With revPBE+D3(BJ), we obtain for In3AlGa2N6 in P31m an effective mass of electrons of 0.10 mₑ. With GGA-PBE, we obtain for BaMg2Bi2 in P-3m1 (-1.5% biaxial strain in the (0001) plane) a softest optical mode frequency at q = 0 (negative if unstable) of 49.51 cm^-1. Calculations on tetragonal CaSnCdO3 in #99 with r²SCAN yield a calculated direct gap E_g,dir of 1.279 eV. With GGA-PBEsol, we obtain for tetragonal HfSi4C5 in #119 an average volume per atom of 11 Å3/atom. Calculations on orthorhombic Pt4GeSi3 in #26 with rSCAN (remark: doubtful: it includes the strain energy of another functional's geometry) yield a formation energy from the elements of -0.6 eV atom⁻¹. With DFT-LDA, we obtain for tetragonal Hf2SnSiO8 in #119 (remark: without LO-TO splitting) a highest optical phonon frequency at Γ of 963 cm^-1. With DFT-LDA, we obtain for Rh (rhodium metal) an average volume per atom of 13 Å3/atom. Experiment gives it a volume of 13.75 Å³/atom (diffraction). With GGA-PBEsol, we obtain for monoclinic In5Sn in #12 a distance from indium to the closest atom in its first coordination shell of 3.258 Å and a first-shell In bond distance (max.) of 3.438 Å. With r²SCAN, we obtain for TiAl3-type Pd3In in I4/mmm (started as I4/mmm (form 2)) an average volume per atom of 16 Å3/atom. Calculations on cubic CsPbI3 (cesium lead triiodide) in #221 (on the lattice of CsPbBr3) with HSE yield a calculated direct gap E_g,dir of 1.127 eV. Calculations on AlIn3N4 in Cm with GGA-PBE yield an average volume per atom of 15 Å3/atom. Calculations on tetragonal SrCu2O2 in #141 with GGA-PBE yield a static dielectric constant ε_0 of 16. With PBE+SOC, we obtain for villiaumite (sodium fluoride) (remark: without LO-TO splitting) a highest optical phonon frequency at Γ of 236 cm^-1. When NaF (Fm-3m) is measured, the highest zone-centre phonon is 250.5 cm⁻¹. With GGA-PBEsol, we obtain for orthorhombic ZrNbP in #62 (-1.2% biaxial strain in the (001) plane) an average volume per atom of 16 Å3/atom. Experiment gives unstrained ZrNbP (Pnma) a volume of 17.08 Å³/atom (diffraction). With GGA-PBEsol, we obtain for Si3CO8 in C2 (+0.75% biaxial strain in the (001) plane) a first-shell O bond distance (max.) of 1.621 Å and an out-of-plane strain normal to (001) of -0.072 %. Calculations on monoclinic Ta2NbAsO10 in #6 (at 10 GPa) with MACE-MPA-0 (machine-learned potential) yield an average volume per atom of 13 Å3/atom.